Simulation summary

| Compound | Space group | System | Functional | Remark | Result | experimental value |
|---|---|---|---|---|---|---|
| Cs2ThI6 | P-3m1 | (0001) surface, 20.5 Å film | HSE06 | - | ionization energy 6.53 eV | - |
| Sc8C2N3 (110) surface | No. 12 | 16.6 Å film | HSE06 | - | work function 3.25 eV | - |
| Ca4AlSn3 | I4/mcm | - | PBEsol | - | elastic constant C33 93.53 GPa; elastic constant C44 21.50 GPa; Poisson's ratio (Hill average) 0.244; longitudinal speed of sound in a polycrystal 4.298 km/s; transverse speed of sound in a polycrystal 2.501 km/s; elastic Debye temperature 275.8 K | - |
| OsGe | No. 198 | - | TM | - | calculated band gap 0.41 eV | - |
| Ti2Co4Al3 | No. 164 | - | LDA | - | density of states within about 0.4 eV of the Fermi level 0.891 states/eV per atom; largest spin moment on one atom 0.000 μB | - |
| TiVO4 | Pmma | (100) surface, 7.6 Å film | PBEsol | - | work function 4.85 eV | - |
| MgCu2SiS4 | No. 31 | Cr_Cu, 1 in 8 | HSE06 | - | calculated widest gap near the Fermi level 2.067 eV; calculated gap between filled and empty levels 2.067 eV; net spin moment of the cell 5 μB; largest spin moment on one atom 3.999 μB | undoped MgCu2SiS4 (Pmn21): band gap = 3.2 eV (powder, UV/Vis/NIR diffuse reflectance) |
| MgNiSi (100) surface | No. 129 | 3.8 Å film | r²SCAN+rVV10 | doubtful | work function 4.30 eV | - |
| ordered Sb2S0.5Te2.5 | - | As_Te (site 3 of 3) in a sheet, 1 in 10 | GAM | doubtful | substitution energy 0.99 eV | - |
| Hf6MnSn2 | P-62m | Ga substituting for Sn, 1 in 6 | HSE06 | - | density of states within about 0.4 eV of the Fermi level 0.619 states/eV per atom | - |
| CaHf4S8 | No. 166 | Cr_Hf (site 1 of 2), 1 in 8 | MACE-MPA-0 (machine-learned potential) | - | substitution energy 2.30 eV | - |
| CsTeSe3 | P21/c | (001) surface, 19.6 Å film | r²SCAN+D3(BJ) | - | electron affinity 3.06 eV | - |